compound & space group & system & method & remark & result & experiment \\
\hline
NbAl2 & P2/m & - & MS2 & - & electronic density of states near the Fermi level (within about 0.2 eV) 0.468 states/eV per atom & - \\
ZnV$_{2}$O$_{6}$ & C2, no. 5 & +0.75% biaxial strain in the (100) plane & B3LYP & - & calculated minimum vertical band gap 4.461 eV & unstrained ZnV2O6 (C2/m): smallest direct gap = 2.6 eV (powder, diffuse reflectance) \\
LaYSbC$_{2}$ & I4mm, no. 107 & - & r²SCAN & - & density 5.769 g/cm³; average nearest-neighbor distance 2.613 Å; cell length a 3.689 Å; unit-cell parameter c 15.81 Å; C-site bond length averaged over the 4 nearest neighbours 2.434 Å & - \\
Ba2NaIn & Immm & - & r²SCAN & - & electronic density of states near the Fermi level (within about 0.4 eV) 0.906 states/eV per atom & - \\
WRu2VC4 & Pmm2 & - & SevenNet-l3i5 (machine-learned potential) & - & lowest optical-branch frequency at the BZ center (negative for an imaginary mode) -53.68 cm-1 & - \\
FeIn & P6/mmm, no. 191 & - & SevenNet-0 (machine-learned potential) & without LO-TO splitting & highest optical phonon frequency at Γ 211 cm-1 & - \\
MnCoPtAl & F-43m & - & WC & - & formation energy -0.51 eV atom⁻¹ & - \\
LaScCN$_{2}$O$_{2}$ & P3m1, no. 156 & - & DD-r2SCANH & - & calculated E$_{gap}$ 5.52 eV & - \\
W$_{2}$RuN & P$\bar{6}$m2, no. 187 & - & BLYP & - & electronic density of states near the Fermi level (within about 0.2 eV) 0.594 states/eV per atom; avg. Fermi velocity v$_{F}$ 3.632 10⁵ m/s & - \\
Ta10PdPt & C2/m & - & OFR2 & doubtful: it includes the strain energy of another functional's geometry & formation energy -0.16 eV atom⁻¹ & - \\
V2GaC & P63/mmc & +1.5% biaxial strain in the (0001) plane & SevenNet-0 (machine-learned potential) & - & lowest optical-branch frequency at the BZ center (negative for an imaginary mode) 64.87 cm-1 & - \\
TaFe$_{2}$Al & Fm$\bar{3}$m, no. 225 & on the lattice of VFe2Al & r²SCAN & - & net magnetic moment μ 0.00 μB/atom & - \\
Pb$_{4}$GeSn$_{3}$ & Amm2, no. 38 & - & HSE & - & formation energy 0.18 eV atom⁻¹ & - \\
Pd$_{3}$S$_{2}$ & R32, no. 155 & - & r²SCAN & - & c-axis resistivity scaling figure of merit (ρ$_{0λ}$) 21.27 10⁻¹⁶ Ω m² & - \\
Pb$_{7}$Sn$_{3}$ & C2/m, no. 12 & -1% biaxial strain in the (001) plane & GGA-PBEsol & - & V/N 28.8 Å3/atom & - \\
Al$_{6}$As$_{5}$Sb & P3m1, no. 156 & - & r²SCAN & - & lowest optical-branch frequency at the BZ center (negative for an imaginary mode) 41.61 cm-1; κ$_{l}$,avg (300 K) 45.89 W/m-K; lattice contribution to the thermal conductivity normal to the c axis at 300 K 55.72 W/m-K; isotropic average of the lattice thermal conductivity tensor at 300 K in the absence of isotopic disorder 46.27 W/m-K & - \\
rock-salt TiC & Fm-3m & +2% uniaxial strain along [111] & r²SCAN & - & cell length a 4.345 Å; density 4.851 g/cm³; average nearest-neighbor distance 2.172 Å; minimum distance from C to its nearest neighbors 2.172 Å; maximum first-shell bond length around carbon 2.172 Å; average Poisson strain -0.415 % & unstrained TiC (Fm-3m): a = 4.318 Å (298 K); unstrained TiC (face-centred cubic, Fm-3m): density = 4.93 g/cm³ (298 K) \\
AuBSe$_{2}$ & I$\bar{4}$2d, no. 122 & - & mBJ & - & calculated minimum vertical band gap 1.311 eV & - \\
KGaSnS$_{4}$ & I$\bar{4}$, no. 82 & +1.5% biaxial strain in the (001) plane & GGA-PBEsol & without LO-TO splitting & highest optical phonon frequency at Γ 359 cm-1 & - \\
Sc$_{3}$YAl$_{8}$ & P3m1, no. 156 & - & r²SCAN & - & V/N 18.5 Å3/atom & - \\
NiCN2 & P-6m2 & at 4 GPa & BEEF-vdW & - & largest local magnetic moment (spin contribution) 1.297 Bohr magnetons & - \\
Ir$_{5}$CuAl$_{4}$ & P4/mmm, no. 123 & on the lattice of Ni5CuAl4 & r²SCAN & - & phonon resistivity ρ$_{ph}$ perpendicular to c at T = 300 K 3.019 uOhm cm; 300 K lattice-scattering resistivity along c 10.85 uOhm cm; λ$_{e}$-ph 0.158; electronic mean free path ℓ at 300 K 67.45 nm & - \\
YRu$_{2}$In$_{2}$C & P4/mmm, no. 123 & - & GGA-PBEsol & - & formation energy -0.13 eV atom⁻¹ & - \\
Ta3Ge4Si2 & C222 & - & AM05 & - & V/N 15.2 Å3/atom & - \\
AuPd$_{4}$In & P3m1, no. 156 & on the lattice of AuAg4In & HSE & doubtful & electronic density of states near the Fermi level (within about 0.2 eV) 0.648 states/eV per atom & - \\
Y$_{2}$O$_{2}$Se & P$\bar{3}$m1, no. 164 & - & DD-RSH-CAM & - & calculated E$_{gap}$ 3.76 eV & - \\
CaMnRhP$_{2}$ & I$\bar{4}$m2, no. 119 & -1% uniaxial strain along [100] & r²SCAN & - & lowest optical-branch frequency at the BZ center (negative for an imaginary mode) 172.1 cm-1 & - \\
MnCo$_{4}$Ga$_{3}$ & R$\bar{3}$m, no. 166 & - & r²SCAN & - & formation energy -0.22 eV atom⁻¹ & - \\
Ca2Au2AsBi & P3m1 & - & optB88-vdW & without LO-TO splitting & highest optical phonon frequency at Γ 201 cm-1 & - \\
Ca$_{4}$BiTe$_{2}$Br & I4/mmm, no. 139 & - & PBEsol0 & - & calculated minimum vertical band gap 2.316 eV & - \\
La2PtAl3 & R-3m & at 0.5 GPa & HSEsol & - & electronic density of states near the Fermi level (within about 0.2 eV) 0.427 states/eV per atom & - \\
Ta$_{2}$W & I4/mmm, no. 139 & - & EAM (force field) & - & V/N 17.2 Å3/atom & - \\